With GGA-PBEsol, we obtain for barium lanthanum ruthenium oxide (Ba2LaRuO6) [R-3] (-1% uniaxial strain parallel to [0001]) (remark: not the ground state) an average volume per atom of 15.3 Å³ per atom. When unstrained Ba2LaRuO6 (P-1) is measured, the volume is 15.59 Å³/atom (diffraction).
With optPBE-vdW, we obtain for cerium tin oxide (CeSn3O8) [Pm-3m] an average volume per atom of 12.1 Å³ per atom.
With PET-OMAD-S (machine-learned potential), we obtain for zirconium aluminum nitride (Zr2AlN) [R-3m] an average volume per atom of 16.1 Å³ per atom.
Calculations on gamma-CuI [F-43m] with N12 yield an average volume per atom of 27.1 Å³ per atom. Experiment gives CuI (F-43m) a volume of 27.74 Å³/atom (diffraction).
With PET-OMat-S (machine-learned potential), we obtain for Ti2MnFeRu4 [I4/mmm] an average volume per atom of 13.9 Å³ per atom.
Calculations on cinnabar (HgS) [P3221] with r²SCAN yield an average volume per atom of 25.4 Å³ per atom. Experiment gives HgS (P3221) a volume of 23.55 Å³/atom (diffraction).
Calculations on InSiTe3 [R-3] with r2SCAN+D3(BJ) yield an average volume per atom of 31.3 Å³ per atom.
With r2SCAN+rVV10, we obtain for MoSTe [P-6m2] an average volume per atom of 21.5 Å³ per atom.
Calculations on Mg3BeSTe3 [R3m] with HSE yield an average volume per atom of 27.7 Å³ per atom.
Calculations on cadmium tin arsenide (CdSn2As2) [R-3m] with r2SCAN+rVV10+SOC yield an average volume per atom of 24.2 Å³ per atom.
Calculations on SnSr2O2Se2 [C2/m] with GGA-PBEsol yield an average volume per atom of 21.1 Å³ per atom.
With r²SCAN, we obtain for manganese osmium silicide (Mn2OsSi) [F-43m] (remark: not the ground state; doubtful: the run may have ended in a false, metastable or unconverged electronic or spin state) an average volume per atom of 13.4 Å³ per atom.
Calculations on ScHBr2 [P63/mmc] with HSE06+D3(BJ) yield an average volume per atom of 18.4 Å³ per atom.
Calculations on ordered Sn0.5Ge0.25Si0.25 [Pmm2] (+1.5% isotropic strain within the (001) plane) with r²SCAN yield an average volume per atom of 28.4 Å³ per atom.
With rVV10, we obtain for Sc2Se3 [Pnma] an average volume per atom of 21.8 Å³ per atom.
With DFT-LDA, we obtain for RhNi2Al3 [P4/mmm] an average volume per atom of 12.0 Å³ per atom.